Simulation summary

Calculations on La2MgO2Se2 [P42/nmc] with DFT-r2SCAN yield an electronic permittivity by r2SCAN of 5.19. In experiments on HgS (P3221), the bulk modulus is 19.4 GPa (α (cinnabar), 298 K). Calculations on alpha-HgS with r2SCAN+D4 yield a bulk modulus of 21 GPa. With DFT-r2SCAN, we obtain for neutral Va_Cd in triclinic Cd₂B₂O₅ [P1̄] (Cd-rich) a formation energy of 6.1 eV. Calculations on triclinic ZnC₆O₃NH₁₄Cl [P1̄] with DFT-HSE06 yield a calculated band gap of 6.5 eV. Experiment gives GaAs (F-43m) a volume of 22.59 Å³/atom (diffraction). Calculations on GaAs with r2SCAN+rVV10 yield a volume of 23 Å³ per atom. Calculations on a (100)-oriented surface of kesterite Cu₂BeSnS₄ with DFT-r2SCAN yield an adsorption energy of whole H2 in r2SCAN of -0.07 eV. Calculations on rhombohedral Sc₂AsS [R3̄m] with DFT (LDA) yield a calculated band gap of 0.0 eV. Experimentally, La2Hf2O7 (amorphous) has an optical gap of 5.45 eV (film, indirect, annealed at 900 C, transmittance Tauc plot). Calculations on orthorhombic La₂Hf₂O₇ [Cmc2₁] with DFT-HSE06 yield a calculated band gap of 5.7 eV. With evGW0, we obtain for orthorhombic SrLaAgS₃ [Pnma] a calculated band gap of 3.6 eV. With DFT-r2SCAN, we obtain for a (104)-oriented surface of tetragonal YAgSnSb [P4/nmm] a work function of 4.1 eV. Calculations on a (110)-oriented surface of tetragonal AgZnGaSe₃ [I4̄2d] with r2SCAN+rVV10 yield an ionization potential of 5.9 eV. With DFT-r2SCAN, we obtain for the (201) surface of In3Se2S2 [C2/m] a surface energy of 0.2 J/m². With DFT-r2SCAN, we obtain for cubic Ca₆RuO₈ [Fm3̄m] a formation energy of -2.8 eV per atom. With PBEsol against the same mixture relaxed again, we obtain for CaCu3Ir4O12 [Im-3] (compare: mixture) an energy in PBEsol above the mixture of its competing phases of 62 meV per atom. With a search for surface states (r2SCAN), we obtain for tetragonal DyCuOSe [P4/nmm] (remark: may differ on a face or cut of like energy; 4f levels left out) a calculated reach of empty surface states into the gap of 0.00 eV, a calculated reach of filled surface states into the gap of 0.45 eV and a calculated part of the gap that surface states fill of 0.45 eV. With DFT-HSE06, we obtain for Aurivillius-phase CaBi₂Ta₂O₉ [Cmc2₁] a calculated band gap of 4.3 eV. With DFT-r2SCAN, we obtain for the (001) surface of In3SiCN3 [Pm] (remark: may be polar) a surface energy of 1.8 J/m². With the study of adsorption in HSE06 (starting from r2SCAN+rVV10's structures), we obtain for a (010)-oriented surface of orthorhombic K₂SiAs₂ [Ibam] an adsorption energy of O by HSE06 of 0.44 eV. With DFT-r2SCAN, we obtain for Nb8Zn [I4/mmm] a density of 8.46 g/cm³, an energy above competing phases of 38 meV/atom, a cohesive energy of 5.88 eV/atom and a states at Fermi level of 0.95 per eV per atom. With r2SCANh, we obtain for monoclinic Ba₂Cu₂HfS₅ [C2/m] a calculated band gap of 1.0 eV. With r2SCAN+rVV10, we obtain for Ag2CdGeSe2S2 [C2] a density of 5.36 g/cm³, an energy above competing phases of 19 meV/atom and a cohesive energy of 3.29 eV/atom. Calculations on Ga35CrN36 [Cm] with DFT-r2SCAN yield a density of 6.07 g/cm³, an energy above competing phases of 24 meV/atom and a cohesive energy of 4.46 eV/atom. Calculations on Ca2Pt3Si [R-3m] with DFT-r2SCAN yield a net magnetic moment of 0.0 μB per atom. Calculations on hexagonal EuZnGe [P6₃/mmc] with r2SCAN+rVV10, by a search for non-collinear orders yield a net moment with spins free to turn of 7.02 μB per formula unit. Calculations on rhombohedral Sr₄PdO₆ [R3̄c] with DFT-r2SCAN yield a net magnetic moment of 0.0 μB per atom. As measured, AgInTe2 (I-42d) has a cohesive energy of 2.68 eV per atom (mass spectrometry). As measured, AgInTe2 (chalcopyrite, I-42d) has a density of 6.12 g/cm³ (X-ray). Calculations on AgInTe2 [P-4m2] with r2SCAN+rVV10 yield a density of 5.93 g/cm³, an energy above competing phases of 9 meV/atom and a cohesive energy of 3.00 eV/atom. Calculations on hexagonal BaPd₂Au₃ [P6/mmm] with DFT-r2SCAN yield a bulk modulus of 106 GPa. Calculations on monoclinic HfMo₇S₁₆ [Cm] with r2SCAN+D4 yield a density of 5.12 g/cm³ and an energy above competing phases of 71 meV/atom. Calculations on orthorhombic Na₂HoMoO₄(PO₄) [Ibca] with DFT-HSE06 (remark: 4f levels left out) yield a calculated least direct gap of 5.75 eV and a calculated band gap with spin-orbit coupling of 5.74 eV. With DFT-r2SCAN, we obtain for a (101)-oriented surface of tetragonal CuCd₂GaTe₄ [I4̄2m] a surface energy of 0.4 J/m². Calculations on Hf3Zr6N [Cmc21] with DFT-r2SCAN (remark: 38% if the elements aren't told apart) yield a share of the equilibrium shape on its main form of face of 25.7 %. Calculations on Ni on Ag's site in Ag2CdSiS4 [I-42m] with the study of a defect (r2SCAN, along one configuration coordinate) yield a width of the defect's emission band at half its height, at 300 K of 0.29 eV and a defect's Huang-Rhys factor of 7.5.